{"compound": "orthorhombic YWC2", "space_group": "#62", "system": "(101) surface plane", "method": "r²SCAN", "work function [eV]": 2.70}
{"compound": "AlSb", "space_group": "F-43m", "measured": "volume = 28.86 Å³/atom (diffraction)", "method": "r2SCAN+rVV10", "volume [Å³ per atom]": 29.2}
{"compound": "cubic Rb3GaF6", "space_group": "#225", "method": "HSE06", "theoretical least direct gap [eV]": 8.17}
{"compound": "orthorhombic Li2PdCl4", "space_group": "#64", "method": "HSE06", "theoretical band gap [eV]": 2.65}
{"compound": "MgAuGa", "space_group": "P-62m", "measured": "volume = 17.62 Å³/atom (296 K, diffraction)", "method": "r²SCAN", "volume [Å³ per atom]": 17.7}
{"compound": "MnP-type FeAs", "method": "r²SCAN", "net moment [μB per atom]": 0.00}
{"compound": "triclinic AgMnF6", "space_group": "#2", "method": "r2SCAN+U", "largest atomic moment [μB]": 2.46, "magnetisation [T]": 0.23, "lead of parallel spins over the best other order [meV per magnetic atom]": -18}
{"compound": "monoclinic Zr2S3", "space_group": "#12", "system": "(010) surface plane", "method": "PBEsol", "surface energy [J/m²]": 0.78}
{"compound": "TiSe5", "space_group": "Cmcm", "system": "temperature: 300, doping: 20", "method": "r²SCAN", "theoretical band gap with spin-orbit coupling, negative for an overlap [eV]": 0.11}
{"compound": "tetragonal W2MnB2", "space_group": "#127", "method": "r2SCAN+rVV10", "density [g/cm³]": 13.99, "energy above competing phases [meV/atom]": -55, "cohesive energy [eV/atom]": 7.02, "states at Fermi level [per eV per atom]": 0.33}
{"compound": "rhombohedral K4BaSb2", "space_group": "#166", "method": "r2SCAN+rVV10", "volume [Å³ per atom]": 40.1}
{"compound": "triclinic MgCrV(PO4)2F2", "space_group": "#2", "method": "r2SCAN+U", "largest atomic moment [μB]": 2.45, "magnetisation [T]": 0.00, "lead of parallel spins over the best other order [meV per magnetic atom]": -1}
{"compound": "B20 RhSi", "space_group": "P213", "method": "r2SCAN+DMFT at 600 K with a fixed double counting", "magnetic ions' share of the states at the poorer edge of the gap by DMFT, taken as 0 if there is no gap or a wide band sets it [%]": 0.00}
{"compound": "rhombohedral TiGeO3", "space_group": "#148", "method": "r2SCAN+U+rVV10", "volume [Å³ per atom]": 13.8}
{"compound": "rhombohedral CuFeO3", "space_group": "#148", "method": "r2SCAN+U", "bulk modulus [GPa]": 209}
{"compound": "La2Co3", "space_group": "Cmce", "method": "r²SCAN", "density [g/cm³]": 7.56, "energy above competing phases [meV/atom]": 37, "cohesive energy [eV/atom]": 4.43, "states at Fermi level [per eV per atom]": 0.69}